DFT results

When InNbO4 (P2/c) is measured, the volume is 11.96 Å³/atom (diffraction). With DFT-PBEsol, we obtain for indium orthoniobate (InNbO4) [C2/m] a volume of 14.2 Å³ per atom. With DFT-r2SCAN, we obtain for SrCoO6Br [P312] (remark: without LO-TO splitting) a top optical phonon of 712 cm⁻¹.